First-principles data

Formula	Space group	System	Theory	Remark	Result	lab value
triclinic Y2Ag2MgGa2	#1	chemically ordered, Cm	HSE03+SOC	doubtful: it includes the strain energy of another functional's geometry	energy relative to the C2/m order 35.93 meV/atom	-
Zr4GaPbC2	P-6m2	-	SevenNet-l3i5 (machine-learned potential)	-	bulk modulus 119 GPa	-
tetragonal Nd2CuO4	#139	-	DFT-LDA	-	density of states within about 0.2 eV of the Fermi level 2.702 states/eV per atom; spin polarisation near the Fermi level 97.21 %; largest spin moment on one atom 2.835 μB	ordered moment = 1.3 μB (for Nd, 0.4 K, neutron diffraction)
cotunnite HfO2	Pnma	+2% uniaxial strain along [010]	GW (G0W0@HSE06)	-	onset of strong absorption (10 per μm) 6.849 eV; reflectance at 589 nm 13.99 %; refractive index at 589 nm 2.195; extinction coefficient at 589 nm 0.000; refractive index at 193 nm 2.753; extinction coefficient at 193 nm 0.036	unstrained HfO2 (phase not stated): refractive index = 1.95 (infrared)
Mn2CrPd6	Fmmm	-	GGA-PBEsol	-	magnetic moment 1.30 μB per atom	-
triclinic Ta5VRhNi	#1	P1 atomic arrangement with 50% mixed pairs	GGA-PBEsol	-	formation energy -0.19 eV per atom	-
PbC2O4	C2/c	-	rev-vdW-DF2	-	theoretical smallest direct gap 2.803 eV	-
tetragonal SmSb2O4Cl	#123	-	GGA-PBEsol	-	volume 15.6 Å³ per atom	-